Computed values

Crystal; Space group; Functional; Volume per atom [Å³ per atom]; measured
KNaPO3F; P2_1/m, no. 11; r2SCAN; 15.2; -
dolomite-type barium titanium borate; -; PBEsol; 11.9; volume = 11.92 Å³/atom (diffraction)
BaCu2Si; P6_3/mmc, no. 194; r2SCAN+rVV10; 20.9; -
NiCu4Zn; Cmmm, no. 65; r2SCAN; 11.5; -